Calculated properties

With r²SCAN, we obtain for zinc-blende beryllium oxide a calculated largest energy gap near the Fermi level of 7.786 eV and a calculated E_LUMO − E_HOMO of 7.786 eV. Experiment gives BeO (wurtzite, P63mc) a band gap of 10.6 eV.
With r²SCAN, we obtain for a neutral F vacancy in ZrVO4F in C2/m (28-atom cell) a total spin moment per cell of 1 Bohr magnetons and a largest atomic spin magnetic moment of 0.324 Bohr magnetons.